First-principles data

Task: estimate the PET-OMat-S (machine-learned potential) result for monoclinic ScNbNi₂ in No. 6 (ε_[100] = +2.4%, uniaxial).
Answer: strain energy 1.424 meV/atom and tension-positive uniaxial stress 1.152 GPa

Q: What does DFT-LDA give for orthorhombic MnFe₂Ru₂Ni₇ in No. 47?
A: The electronic DOS in a window of about ±0.4 eV centered on the Fermi energy is 1.300 states/eV per atom, the spin polarization near E_F is -1.05 % and the largest atomic spin magnetic moment is 2.647 μB.

Q: What does r²SCAN give for orthorhombic Hf₂CSi in No. 59?
A: The theoretical electronic band gap is 0.00 eV.

Q: What does PBE0@PBE give for monoclinic In₂GaAl₃N₆ in No. 8?
A: The theoretical minimum direct energy gap is 3.350 eV.

Experimentally, unstrained MnB2 (hexagonal, P6/mmm) has a = 3.009, c = 3.037 Å and a density of 5.3 g/cm³ (298 K).
Task: estimate the GGA-PBEsol result for hexagonal manganese diboride (MnB₂) in No. 191 (-1.6% isotropic strain within the (0001) plane).
Answer: unit-cell parameter a 2.940 Å, lattice constant c 2.925 Å, volumetric mass density 5.805 g/cm3, average nearest-neighbour interatomic distance 1.879 Å, shortest bond length from Mn to its first coordination sphere 2.241 Å and longest Mn bond length in the first coordination shell 2.241 Å

Task: estimate the GGA-PBEsol result for hexagonal ZnCdAsCl in No. 187.
Answer: electronic DOS in a window of about ±0.2 eV centered on the Fermi energy 0.240 states/eV per atom and mean Fermi speed 4.059 10⁵ m/s

Q: What does r²SCAN give for monoclinic Hf₃Ti₃N₄O₆ in No. 8 (-1.2% isotropic strain within the (001) plane) (remark: doubtful)?
A: The strain energy is 5.113 meV/atom.

Q: What does PET-MAD-S 1.6 (machine-learned potential) give for Sn2SiGe3 in P3m1 (-1% biaxial strain in the (0001) plane)?
A: The atomic volume is 25.9 Å³/atom.

Task: estimate the GGA-PBEsol result for trigonal InBNSb in No. 156 (+2.4% isotropic strain within the (0001) plane).
Answer: atomic volume 17.9 Å³/atom

Q: What does rev-vdW-DF2 give for Ge2BiSbSe5 in R3m (+0.5% biaxial strain in the (0001) plane)?
A: The atomic volume is 26.4 Å³/atom.

Task: estimate the GGA-PBEsol result for trigonal HgZnS₂ in No. 156 (+2% isotropic strain within the (112̄0) plane).
Answer: strain energy 5.699 meV/atom and avg. in-plane stress (+ = tension) 2.138 GPa

Q: What does GGA-PBE give for PtNi3Si4 in Pm (-1% biaxial strain in the (100) plane)?
A: The longest Ni bond length in the first coordination shell is 2.775 Å and the strain along the (100) plane normal is 0.843 %.

Task: estimate the GGA-PBEsol result for triclinic Li₂H₆SeSO₁₀ in No. 1 (-0.8% isotropic strain within the (010) plane).
Answer: unit-cell parameter a 5.319 Å, b-axis length 5.467 Å, lattice constant c 7.553 Å, volumetric mass density 2.483 g/cm3, average nearest-neighbour interatomic distance 1.326 Å and shortest bond length from Se to its first coordination sphere 1.632 Å

Task: estimate the GGA-PBEsol result for monoclinic ZrSnSi₂O₈ in No. 6.
Answer: volumetric mass density 3.217 g/cm3, average nearest-neighbour interatomic distance 1.748 Å, unit-cell parameter a 4.155 Å, b-axis length 5.898 Å, lattice constant c 8.300 Å and β angle of the conventional unit cell 90.49 deg

Q: What does PBE+D3(BJ) give for tetragonal Au₂WS₄ in No. 111 (ε_[110] = -3%, uniaxial)?
A: The lowest optical phonon frequency at Γ (imaginary shown as negative) is 34.68 1/cm.

Experiment gives PtAl2 (Fm-3m) a volume of 17.20 Å³/atom (diffraction).
Q: What does DFT-LDA give for CaF2-type platinum dialuminide?
A: The atomic volume is 16.9 Å³/atom.

Q: What does PET-OMat-S (machine-learned potential) give for hexagonal Nb₂ZrC in No. 194?
A: The atomic volume is 16.6 Å³/atom.

Q: What does GGA-PBEsol give for trigonal Co₉Cu₅ in No. 156?
A: The electronic DOS in a window of about ±0.4 eV centered on the Fermi energy is 0.884 states/eV per atom, the spin polarization near E_F is -53.46 % and the largest atomic spin magnetic moment is 1.639 μB.

Task: estimate the PBE+U result for K5Fe2VO6 in I-42d.
Answer: largest atomic spin magnetic moment 3.650 μB

Q: What does GGA-PBEsol give for vacancy-ordered double perovskite potassium hexabromostannate in No. 225 (+1.5% isotropic strain within the (001) plane)?
A: The strain energy is 0.642 meV/atom and the avg. in-plane stress (+ = tension) is 0.239 GPa.

Task: estimate the PET-OMat-S (machine-learned potential) result for Ir2NiSi6 in I4/mmm (remark: without LO-TO splitting).
Answer: maximum zone-center phonon frequency (no LO-TO splitting) 378 1/cm

Q: What does DFT-LDA give for a nanosheet of SnGeBi₄Se₈ (ε_biax = +1.2% in plane) (remark: doubtful)?
A: The work function is 5.59 eV.

Q: What does GGA-PBE give for tetragonal Mn₂GaAlGe₂ in No. 99 (-2.4% isotropic strain within the (110) plane) (remark: doubtful: it includes the strain energy of another functional's geometry)?
A: The strain energy is 35.80 meV/atom.

As measured, CaO (Fm-3m) has a formation enthalpy of -3.29 eV/atom (cubic, 298 K).
Q: What does SevenNet-l3i5 (machine-learned potential) give for B1 calcium oxide?
A: The heat of formation is -2.96 eV atom⁻¹.

In experiments on CsMnI3 (P63/mmc), the ordered moment is 3.7 μB (powder, for Mn, neutron diffraction).
Q: What does GGA-PBE give for hexagonal cesium manganese iodide (CsMnI₃) in No. 194?
A: The largest atomic spin magnetic moment is 4.225 μB.

Task: estimate the PET-OMat-S+D3(BJ) (machine-learned potential) result for In2Ga2AsPSb2 in Pm.
Answer: lowest optical phonon frequency at Γ (imaginary shown as negative) 18.32 1/cm

Task: estimate the PBE0@PBE result for rhombohedral CdGeBr₆ in No. 146 (constrained to the CdSnBr₆ lattice).
Answer: theoretical electronic band gap 3.05 eV

In experiments on AgHgAsS3 (Cc), a = 6.643, c = 7.732 Å (X-ray diffraction, on the paper's own axes). In experiments on unstrained AgHgAsS3 (laffittite, Cc), the density is 6.15 g/cm³ (calculated from lattice parameters, X-ray).
Q: What does r²SCAN give for laffittite (AgHgAsS₃) (+0.8% isotropic strain within the (010) plane)?
A: The unit-cell parameter a is 6.751 Å, the b-axis length is 11.28 Å, the lattice constant c is 7.907 Å, the volumetric mass density is 5.792 g/cm3, the average nearest-neighbour interatomic distance is 2.344 Å and the shortest bond length from S to its first coordination sphere is 2.263 Å.

Task: estimate the r²SCAN+D3(BJ) result for a nanosheet of boron phosphide (BP) (remark: without LO-TO splitting).
Answer: maximum zone-center phonon frequency (no LO-TO splitting) 982 1/cm

Q: What does r²SCAN give for WTaCN in Pm (+1.5% biaxial strain in the (001) plane)?
A: The theoretical electronic band gap is 0.00 eV.

Q: What does HSE give for a nanosheet of lead selenide (PbSe)?
A: The ionisation energy is 4.64 eV.

Task: estimate the GGA-PBE result for hexagonal Y₃NiAlS₇ in No. 173 (remark: not the ground state).
Answer: unit-cell parameter a 9.570 Å, volumetric mass density 3.946 g/cm3 and average nearest-neighbour interatomic distance 2.430 Å